DFT results

optB88-vdW predicts that CdI2-type HfSe2 has a lowest zone-center optical phonon frequency (negative if imaginary) of 93.82 cm-1.
SevenNet-l3i5 (machine-learned potential) gives TlGaSb2 (#115) (remark: without LO-TO splitting) a highest-frequency Γ mode without LO–TO splitting of 179 cm-1.
PBE gives BaCuB2O5 (C2) (+3% biaxial strain in the (001) plane) a highest spin magnetic moment among all atomic sites of 0.593 μB, a strain-induced change in total energy of 8.211 meV per atom and a half-trace of the in-plane stress tensor (compression negative) of 3.423 GPa.
PBE predicts that Ni2AsBr (#187) has a heat of formation of -0.09 eV atom⁻¹.
MACE-MPA-0 (machine-learned potential) gives 3C-SiC (F-43m) (+1% biaxial strain in the (001) plane) (remark: without LO-TO splitting) a highest-frequency Γ mode without LO–TO splitting of 736 cm-1. Experiment gives unstrained SiC (3C (zinc blende), F-43m) a highest zone-centre phonon of 797.5 cm⁻¹ (292 K, FTIR reflectance).
GFN1-xTB (tight binding) predicts that AlB5N6 (P-62m) (+1.5% uniaxial strain along [1-100]) has a strain-induced change in total energy of 3.809 meV per atom and an applied uniaxial stress (σ > 0 for tension) of 7.925 GPa.
EAM (force field) gives Au a mean atomic volume of 17.0 Å3/atom. When it is measured, the volume is 16.96 Å³/atom (diffraction).
PBE gives RhCo2 (#164) an a-axis length of 2.610 angstrom, a c lattice constant of 6.256 angstrom, a D_calc of 9.933 g/cm³ and an average nearest-neighbor distance of 2.511 angstrom.
PBE+D3(BJ) predicts that AuAlSTe (#160) has a mean atomic volume of 25.4 Å3/atom.
PET-OMAD-S (machine-learned potential) gives a two-dimensional crystal of SnSeTe a mean 2D Young's modulus of 33.57 N/m.
vdW-DF-C09 predicts that Fe2RhCo (#123) (under +1.12% shear between [100] and [001]) has an average DOS within approximately ±0.2 eV of the Fermi level of 0.820 states/eV per atom, a mean magnitude of the group velocity on the Fermi surface of 2.861 10⁵ m/s, a degree of spin polarisation around EF of -65.87 %, a highest spin magnetic moment among all atomic sites of 2.894 μB, a strain-induced change in total energy of 0.801 meV per atom and a shear stress τ of 1.861 GPa.
PBE gives layered LiRhO2 (R-3m) a mean atomic volume of 9.8 Å3/atom.
PET-OMat-S (machine-learned potential) gives Ca4GeN4 (#14) (+3% equibiaxial strain in (010)) a strain-induced change in total energy of 14.81 meV per atom and a half-trace of the in-plane stress tensor (compression negative) of 4.728 GPa.
SevenNet-0 (machine-learned potential) gives a two-dimensional crystal of ScSbSeTe2 (remark: without LO-TO splitting) a highest-frequency Γ mode without LO–TO splitting of 202 cm-1.
MACE-MPA-0+D3(BJ) (machine-learned potential) gives InGa3Se2S2 (P3m1) (+2.4% biaxial strain in the (10-10) plane) a strain-induced change in total energy of 6.130 meV per atom and a half-trace of the in-plane stress tensor (compression negative) of 1.550 GPa.
PBEsol predicts that Hf2ZrSnO8 (#1) (+2.4% [001] uniaxial strain) has a strain-induced change in total energy of 4.456 meV per atom and an applied uniaxial stress (σ > 0 for tension) of 5.316 GPa.
PBE+D3(BJ) predicts that PdS2 (Pbca) (+2% biaxial strain in the (001) plane, other dimensions held) has a computed bandgap of 0.00 eV. In the lab, unstrained PdS2 (Pbca) shows a band gap of 0.8 eV (powder, upper end of quoted experimental range 0.7-0.8 eV).
PBE predicts that ZnTiIr2 (#225) (-1.6% equibiaxial strain in (111)) has a strain-induced change in total energy of 10.73 meV per atom and a half-trace of the in-plane stress tensor (compression negative) of -7.623 GPa.
LDA predicts that CaGe2 (I4/mmm) has a B0 of 58 GPa.
PBE gives a two-dimensional crystal of ordered InCl0.5Br0.5 (remark: doubtful) an ionisation energy of 4.93 eV.
PBE gives GeSiN2O (#9) an avg. NN distance at the Ge site (4 neighbors) of 1.827 angstrom.
r2SCAN gives Bi2RuFeO6 (#146) an average DOS within approximately ±0.2 eV of the Fermi level of 0.358 states/eV per atom, a degree of spin polarisation around EF of -99.98 % and a highest spin magnetic moment among all atomic sites of 3.935 μB.
LDA predicts that GaAl4Sb5 (Imm2) has a mean atomic volume of 28.6 Å3/atom.
HSE06@PBE gives PbAl2SnO6 (#121) a computed minimum direct band gap of 2.754 eV.